First-principles data

HSEsol gives LuN (Fm-3m) an a-axis length of 4.720 Å. Experiment gives it a = 4.76 Å (powder).
r2SCAN+D4 gives melilite-type Ca₂MgSi₂O₇ a formation energy per atom of -3.3 eV/atom. In experiments on it, the formation enthalpy is -3876.9 kJ/mol, or -3.3484 eV/atom (298 K).
G₀W₀@r2SCAN predicts that Na₂ZnSn₂S₆ (Fdd2, #43) (r2SCAN+rVV10 optimized structure) has a computed minimum vertical gap between the valence and conduction bands of 3.43 eV. Experiment gives it a band gap of 2.71 eV (orthorhombic).
RPBE gives sylvite (KCl) (remark: without LO-TO splitting) a highest Γ-point phonon frequency of 105 cm⁻¹. In the lab, KCl (Fm-3m) shows a highest zone-centre phonon of 145.4 cm⁻¹.
vdW-DF3-opt2 predicts that NaCl-type HfC has a second-order elastic constant C33 of 539 GPa, a second-order elastic constant C44 of 171 GPa and a second-order elastic constant C66 of 171 GPa. Measurements on it find a C44 of 180 GPa (B1 NaCl, 298 K).
optB86b-vdW predicts that iron pyrite (FeS₂) has a polycrystalline shear modulus G of 141 GPa, an E (polycrystalline average) of 330 GPa, a Poisson's ratio (polycrystalline average) of 0.167, a second-order elastic constant C11 of 417 GPa, a second-order elastic constant C12 of 38.6 GPa and a second-order elastic constant C13 of 38.6 GPa. Experiment gives it a shear modulus of 125.8 GPa (pyrite, isotropic mean value for mineral), a Young's modulus of 299.9 GPa (pyrite), a Poisson's ratio of 0.16 (295 K, Voigt-Reuss-Hill average of measured elastic constants), a C11 of 379.4 GPa (pyrite, single crystal, 298 K) and a C12 of 31 GPa (pyrite, single crystal, 298 K).
PBE0, Reuss's bound, as under hydrostatic pressure gives bertrandite Be₄Si₂O₇(OH)₂ a bulk modulus B0 of 76 GPa. Measurements on it find a bulk modulus of 72 GPa (bertrandite, high-pressure X-ray diffraction).
revPBE predicts that Ba₃InS₄Cl (I4/mcm, #140) has an a-axis length of 8.569 Å and a c of 14.669 Å. As measured, it has a = 8.361, c = 14.381 Å (296 K, diffraction).
HSEsol gives rutile SnO₂ a polycrystalline shear modulus G of 104 GPa, an E (polycrystalline average) of 269 GPa, a Poisson's ratio (polycrystalline average) of 0.300, a second-order elastic constant C11 of 273 GPa, a second-order elastic constant C12 of 189 GPa and a second-order elastic constant C13 of 166 GPa. Experimentally, it has a shear modulus of 101.8 GPa (single crystal, average of measured elastic constants), a Young's modulus of 263 GPa (298 K), a Poisson's ratio of 0.291 (polycrystal, 293 K), a C11 of 261.7 GPa (cassiterite (rutile structure), 298 K), a C12 of 177 GPa (single crystal, ultrasonic pulse superposition) and a C13 of 155.5 GPa (single crystal).
LDA predicts that BeTe (F4̄3m, #216) has a polycrystalline shear modulus G of 43.1 GPa, an E (polycrystalline average) of 105 GPa, a Poisson's ratio (polycrystalline average) of 0.224, a second-order elastic constant C11 of 105 GPa, a second-order elastic constant C12 of 42.6 GPa and a second-order elastic constant C13 of 42.6 GPa. In the lab, BeTe (F-43m) shows a C11 of 89 GPa (film, Raman frequencies of folded acoustic phonons).
BEEF-vdW predicts that rutile MgF2 (P42/mnm) has a computed band-gap energy of 7.1 eV. When it is measured, the band gap is 12.0 eV.
LDA gives rock salt EuTe a magnetic moment of 3.5 Bohr magnetons per atom.
optB86b-vdW gives pyrite-type PtSb₂ (Pa3̄, #205) a second-order elastic constant C33 of 220 GPa, a second-order elastic constant C44 of 45.9 GPa and a second-order elastic constant C66 of 45.9 GPa. Experiment gives PtSb2 (Pa-3) a C44 of 59 GPa (pyrite, single crystal, 298 K, ultrasonic pulse-echo).
HSE06+D3 gives NdVO4 (I41/amd) a highest Γ-point phonon frequency including LO-TO splitting of 993 cm⁻¹.
HSEsol predicts that gamma-Si₃N₄ has an average volume per atom of 8 Å3/atom. As measured, Si3N4 (P63/m) has a volume of 10.40 Å³/atom (295 K, diffraction).
rVV10 predicts that Cs₂Ag₂TiS₄ (P4₂/mcm, #132) has a formation energy per atom of -1.1 eV/atom.
PBE gives perovskite BaZrS₃ (Pnma, #62) an average volume per atom of 25 Å3/atom.
r2SCAN-L predicts that orthorhombic CaCl₂ (Pnnm, #58) has a computed band-gap energy of 5.8 eV. In experiments on CaCl2 (Pnnm), the band gap is 10.5 eV (single crystal, XPS and quantum yield).
HSEsol predicts that Cu3SbSe4 (I-42m) has a formation energy per atom of -0.3 eV/atom. In the lab, it shows a formation enthalpy of -178.6 kJ/mol (powder, 298 K, EMF).
revPBE+D3 gives CeNi₂Al₃ (P6/mmm, #191) an a-axis length of 5.194 Å and a c of 3.990 Å. In experiments on it, a = 5.329, c = 4.052 Å (polycrystal, powder X-ray diffraction).
rVV10 gives defect chalcopyrite CdIn2Te4 (I-4) a formation energy per atom of -0.3 eV/atom.
G₀W₀@HSE06 predicts that Ba4Ga4SnSe12 (P-421c) (on the r2SCAN+rVV10 structure) has a computed minimum vertical gap between the valence and conduction bands of 3.08 eV. When it is measured, the band gap is 2.16 eV (tetragonal).
revPBE predicts that LiI (Fm-3m) has a formation energy per atom of -1.2 eV/atom. Experiment gives LiI (Fm-3m) a formation enthalpy of -64.6 kcal/mol (NaCl type, 298 K).
LAK predicts that HgSb4S8 (C2/c) has an a-axis length of 22.369 Å, a lattice constant b of 4.440 Å, a c of 30.788 Å and an angle between the a and c axes of 103.91 degrees.
HSE06 predicts that rock salt MgO (at the r2SCAN geometry) (remark: on the structure from r²SCAN) has a high-frequency dielectric constant ε∞ of 2.97. Experiment gives it an electronic permittivity of 2.95 (table mostly at 300 K).
PBEsol gives C15 ZrMo₂ (Fd3̄m, #227) an a-axis length of 7.530 Å. Experiment gives ZrMo2 (Fd-3m) a = 7.591 Å (Laves).
optB86b-vdW gives chalcopyrite TlCuSe₂ an a-axis length of 5.911 Å and a c of 11.909 Å. Experimentally, it has a = 5.832, c = 11.63 Å (chalcopyrite).
revPBE predicts that stannite-type Cu₂CoSnS₄ has a formation energy per atom of -0.3 eV/atom.
PBE+D3 gives α-Pt₂Si an a-axis length of 3.938 Å and a c of 5.922 Å. In the lab, Pt2Si (I4/mmm) shows a = 3.948, c = 5.963 Å (diffraction).
PBE gives GdFeO3 (Pnma) (remark: the highest of several in any direction) a νLO(Γ) of 528 cm⁻¹.
LC-ωPBE predicts that Tl₄CdI₆ (P4/mnc, #128) (r2SCAN+rVV10 optimized structure) has a computed band-gap energy of 6.8 eV. As measured, it has a band gap of 2.8 eV.
r2SCAN+U gives LuMnO₃ (P6₃cm, #185) a Mn spin moment of 3.27 μB. Experimentally, it has an ordered moment of 3.3 μB (for Mn, 10 K, neutron powder diffraction).